Task: estimate the r2SCAN result for Ti$_4$SiCN$_2$ (Pmm2, #25) (remark: doubtful: the average over energy may be far from the value at the Fermi level itself, and can even change the other way).
Answer: DOS near E$_F$ (about ±0.2 eV) 0.429 states/eV per atom

Task: estimate the optB88-vdW result for La$_2$Si (Cmcm, #63).
Answer: DOS near E$_F$ (about ±0.2 eV) 0.964 states/eV per atom

Task: estimate the PBEsol result for CoSe (P6$_3$/mmc, #194).
Answer: DOS near E$_F$ (about ±0.2 eV) 0.910 states/eV per atom, Drude ħω_p (rms average over x, y and z) 5.285 eV, intraband plasma frequency ω$_p$ (E ∥ ab) 4.679 eV, unscreened plasma frequency along c 6.326 eV, ρ × λ (directional average) 7.767 10⁻¹⁶ Ω m² and ab-plane ρ × λ 9.395 10⁻¹⁶ Ω m²

Q: What does PBEsol give for Hf$_3$ZrCN$_3$ (Pm-3m, #221) ((110) biaxial strain, ε = -0.8%)?
A: The DOS near E$_F$ (about ±0.2 eV) is 0.272 states/eV per atom, the energy relative to the unstrained structure is 2.703 meV per atom and the mean in-plane normal stress in the tension-positive convention is -4.665 GPa.

Q: What does r2SCAN give for Cu$_5$AgSi (P4/mmm, #123) (in the Pd$_5$AgSi lattice)?
A: The DOS near E$_F$ (about ±0.2 eV) is 0.377 states/eV per atom.

Q: What does HSE06 give for MoSi (P2$_1$3, #198) (in the VSi lattice)?
A: The DOS near E$_F$ (about ±0.2 eV) is 0.442 states/eV per atom.

Task: estimate the LDA (VWN) result for fcc Pt ((111) biaxial strain, ε = +0.75%).
Answer: DOS near E$_F$ (about ±0.2 eV) 1.833 states/eV per atom, ⟨v$_F$⟩ 4.200 10⁵ m/s, Drude ħω_p (rms average over x, y and z) 8.753 eV, intraband plasma frequency ω$_p$ (E ∥ ab) 8.650 eV, unscreened plasma frequency along c 8.956 eV and ρ × λ (directional average) 3.526 10⁻¹⁶ Ω m²
Experimentally, unstrained Pt (Fm-3m) has a plasma energy of 5.15 eV (Drude fit by eye to infrared optical constants) and a plasma energy of 5.1 eV.

Q: What does HSE12s+SOC give for W3MoC4 (Amm2)?
A: The DOS near E$_F$ (about ±0.2 eV) is 0.118 states/eV per atom.